Calculated properties

| Formula | Symmetry | Case | Method | Volume per atom [Å³/atom] | expt. |
|---|---|---|---|---|---|
| Hf2ZrTiN4 | #119 | - | RPBE | 11.6 | - |
| CoNi3Si8 | #221 | - | GGA-PBEsol | 12.8 | - |
| CaCN2 (calcium carbodiimide) | #166 | +3% uniaxial strain along [0001] | GGA-PBEsol | 14.3 | unstrained CaCN2 (R-3m): volume 14.54 Å³/atom (diffraction) |
| L12 titanium trialuminide | #221 | - | LAK | 15.6 | - |
| rock-salt ZrN | Fm-3m | - | LDA | 11.6 | volume 11.99 Å³/atom (diffraction) |
| W4Ti | R-3m | - | EAM (force field) | 16.3 | - |
| Hf2TaC3 | #164 | - | LDA | 11.5 | - |
| rutile iridium dioxide | - | at 1.5 GPa | r²SCAN | 10.6 | IrO2 (P42/mnm) at ambient pressure: volume 10.68 Å³/atom (diffraction) |
| Ca2ZnN2 | #139 | -0.8% biaxial strain in the (001) plane | GGA-PBEsol | 15.5 | unstrained Ca2ZnN2 (I4/mmm): volume 16.26 Å³/atom (diffraction) |
| CuAu-ordered Ga2PAs | #115 | -1% biaxial strain in the (001) plane | GFN1-xTB (tight binding) | 22.9 | - |
| zinc-blende AlP | F-43m | - | LDA | 20.1 | - |
| TaMo2 | #69 | - | LDA | 15.7 | - |
| Sc2GaN3 | #139 | - | r²SCAN | 10.9 | - |
| NaCl-type potassium bromide | - | - | r2SCAN+rVV10 | 35.0 | volume 35.69 Å³/atom (diffraction) |
| face-centered cubic metallic rhodium | - | - | SCAN | 13.6 | volume 13.75 Å³/atom (diffraction) |
| MgCdSe2 | #156 | - | LDA | 26.2 | - |
| wurtzite cadmium(II) selenide | #186 | at 3 GPa | GGA-PBEsol | 26.8 | CdSe (P63mc) at ambient pressure: volume 28.05 Å³/atom (diffraction) |
| alpha-germanium monotelluride | #160 | +1% biaxial strain in the (0001) plane | PET-OMAD-S (machine-learned potential) | 26.3 | unstrained GeTe (Fm-3m): volume 27.27 Å³/atom (diffraction) |
| zinc-blende carborundum | - | -1% uniaxial strain along [110] | GFN1-xTB (tight binding) | 11.2 | unstrained SiC (F-43m): volume 10.35 Å³/atom (diffraction) |
| NbTa2C3 | #139 | - | r²SCAN | 11.2 | - |
| double perovskite Cs2AgAsBr6 | - | - | r²SCAN | 32.9 | - |
| hcp Mg | P63/mmc | +1.5% biaxial strain in the (10-10) plane | GGA-PBEsol | 22.8 | unstrained Mg (P63/mmc): volume 23.79 Å³/atom (diffraction) |
| Lu | P63/mmc | +1% uniaxial strain along [0001] | PET-OMAD-S (machine-learned potential) | 27.2 | unstrained Lu (P63/mmc): volume 29.50 Å³/atom (diffraction) |
| IrCuAl2 | #123 | - | GGA-PBEsol | 13.1 | - |